Simulation summary

Task: estimate the HSE06+D3(BJ) result for AgC4P3 in Ima2, #46 (remark: doubtful).
Answer: calculated smallest valence-to-conduction band gap at the same k-point 0.419 eV

Q: What does DFT-HSE06 give for Sr2CaPBi in P4/mmm, #123?
A: The calculated smallest valence-to-conduction band gap at the same k-point is 0.314 eV.

Task: estimate the DFT-PBEsol result for Mg2Cd5STe6 in Cm, #8 (-1% [010] uniaxial strain).
Answer: calculated smallest valence-to-conduction band gap at the same k-point 0.867 eV

Task: estimate the revPBE0 result for C5H4N2O3Se2 in P-1, #2 (at a pressure of 3 GPa).
Answer: calculated smallest valence-to-conduction band gap at the same k-point 3.789 eV

Task: estimate the GW (G₀W₀@r2SCAN) result for C12H6N2O2S2 in P2_1/c, #14 (at a pressure of 2 GPa).
Answer: calculated smallest valence-to-conduction band gap at the same k-point 2.267 eV

Q: What does DFT-HSE06 give for AgSnTlS3 (silver tin thallium sulfide) in Cmcm, #63?
A: The calculated smallest valence-to-conduction band gap at the same k-point is 1.075 eV and the 50th-percentile optical transition energy is 4.154 eV.

Task: estimate the HISS result for cubic Hf3N4 (+2.4% [111] uniaxial strain).
Answer: calculated smallest valence-to-conduction band gap at the same k-point 2.458 eV, mh* (harmonic average over directions) 0.541 m0, energy difference ΔE with respect to the unstrained lattice 5.307 meV per atom and stress along the uniaxial loading direction (positive for tension) 6.258 GPa
In experiments on unstrained Hf3N4 (I-43d), the band gap is 1.8 eV (at an unstated temperature, by x-ray absorption and emission).

Q: What does DFT-r2SCAN give for ZrSnS4 (zirconium tin sulfide) in P-4m2, #115 (-2% [001] uniaxial strain)?
A: The calculated smallest valence-to-conduction band gap at the same k-point is 1.328 eV.

Task: estimate the DFT-HSE06 result for Li6PO5I in F-43m (+3% biaxial strain in the (001) plane).
Answer: calculated smallest valence-to-conduction band gap at the same k-point 6.706 eV, mh* (harmonic average over directions) 2.664 m0, energy difference ΔE with respect to the unstrained lattice 6.775 meV per atom and average in-plane normal stress (+ tensile, − compressive) 3.332 GPa

Q: What does DFT-HSE06 give for SiO2 in P2_1/c, #14 (biaxially strained by -3% in the (001) plane, cell otherwise fixed)?
A: The calculated smallest valence-to-conduction band gap at the same k-point is 7.620 eV.
When unstrained SiO2 (P42/mnm) is measured, the optical gap is 8.75 eV (single crystal, 290 K, optical absorption threshold).

Q: What does HSE06+D3 give for InAlS2Se in Cmc2_1, #36 ((010) plane strained biaxially by -1.5%)?
A: The calculated smallest valence-to-conduction band gap at the same k-point is 2.908 eV, the energy difference ΔE with respect to the unstrained lattice is 4.440 meV per atom and the average in-plane normal stress (+ tensile, − compressive) is -1.985 GPa.

Task: estimate the DD-RSH-CAM result for C4HN5 in P21/c (+0.5% uniaxial strain along [100]).
Answer: calculated smallest valence-to-conduction band gap at the same k-point 7.053 eV

Q: What does DFT-HSE06 give for MgCd5Te6 (magnesium cadmium telluride) in P3m1, #156?
A: The calculated smallest valence-to-conduction band gap at the same k-point is 1.714 eV.

Task: estimate the DD-r2SCANH result for C15H10O2 in P-1 (at 1 GPa).
Answer: calculated smallest valence-to-conduction band gap at the same k-point 3.277 eV

Q: What does RS-DDH give for Rb2TlPO4 in Imm2, #44 (with the lattice vectors of K2TlPO4)?
A: The calculated smallest valence-to-conduction band gap at the same k-point is 6.477 eV and the 50th-percentile optical transition energy is 13.05 eV.

Q: What does DFT (LDA) give for Ag2Zn2AlGaSe6 in P1, #1 (remark: doubtful: the gap is so narrow that the bands may be crossed or inverted)?
A: The calculated smallest valence-to-conduction band gap at the same k-point is 0.203 eV.